crystal & symmetry & case & theory & remark & result & lab value \\
\hline
TiCl2 & No. 164 & at 0.5 GPa & PBE+D3(BJ) & - & change in volume -1.614 % & - \\
FeRu & No. 221 & - & AM05 & - & volume 12.3 Å³/atom & - \\
trigonal Te & P3121 & +2.4% biaxial strain in the (0001) plane & PBE+D3 & without LO-TO splitting & highest zone-center phonon 131 cm-1 & unstrained Te (P3221): highest zone-centre phonon 142 cm⁻¹ (Raman) \\
KSrZrNbO6 & No. 129 & +2.25% biaxial strain in the (001) plane, other dimensions held & r2SCAN & - & mean distance to the nearest neighbour 2.203 Å; shortest distance from K to its first shell of neighbours 2.916 Å; longest distance from K to its first shell of neighbours 2.953 Å & - \\
Mo3ReS8 & No. 187 & - & optB88-vdW & - & density of states within about 0.4 eV of the Fermi level 0.278 states/eV per atom & - \\
Al3AsSb2 & No. 119 & - & SCAN & - & electron effective mass 0.17 m_e & - \\
LiCH3O3 & Pna21 & - & r²SCAN+D3(BJ) & - & calculated smallest direct gap 5.820 eV & - \\
AuAg2CuIn12 & No. 25 & at 2 GPa & r2SCAN & - & density of states within about 0.4 eV of the Fermi level 0.317 states/eV per atom & - \\
MnZnTe2 & No. 115 & - & PBEsol & - & formation energy -0.17 eV/atom & - \\
ZnCu2SnO4 & No. 99 & at 4.5 GPa & rev-vdW-DF2 & - & volume 12.4 Å³/atom & - \\
AuHO2 & - & freestanding sheet, -1.5% uniaxial strain along a shortest lattice vector & PET-OMat-S+D3(BJ) (machine-learned potential) & - & energy relative to the unstrained cell 2.319 meV/atom; uniaxial stress, positive in tension -1.372 N/m & - \\
In2BSb3 & Imm2 & +1.2% uniaxial strain along [001] & r2SCAN & - & longest distance from B to its first shell of neighbours 2.460 Å; mean transverse strain -0.376 % & - \\
PbSnSSe & No. 38 & -1% uniaxial strain along [100] & GLLB-SC & - & hole mass (harmonic mean over directions) 0.185 m_e & - \\
NiAs-type PtBi & - & - & MS2 & - & volume 22.5 Å³/atom & volume 22.13 Å³/atom (diffraction) \\
Ta2CSi & Pmmn & at 12 GPa & PBEsol & - & density of states within about 0.2 eV of the Fermi level 0.516 states/eV per atom & - \\
Sr2MgWO6 & I4/m & +0.8% uniaxial strain along [001] & PBE & doubtful & hole mass (harmonic mean over directions) 1.959 m_e & - \\